## ordered Hf0.5Zr0.5N in P4/mmm
GGA-PBEsol results
remark: doubtful: it includes the strain energy of another functional's geometry
ΔEf: -2.0 eV atom⁻¹

## VLuCaO4 in Aem2
PBE+U results
ΔEf: -3.3 eV atom⁻¹

## ZrHfS2TeSe in Pm
PBE+D3(BJ) results
lattice parameter a: 6.408 Å
unit-cell parameter b: 3.713 Å
cell parameter along the c axis: 12.43 Å
ρ: 6.074 g/cc
mean distance to the closest neighbouring atom: 2.614 Å
β (conventional cell): 91.89 °

## SnNaN in P63mc, -1% uniaxial deformation along [0001]
PET-MAD-S 1.6 (machine-learned potential) results
atomic volume: 17 A^3/atom
measured: unstrained SnNaN (P63mc): volume 17.44 Å³/atom (220 K, diffraction)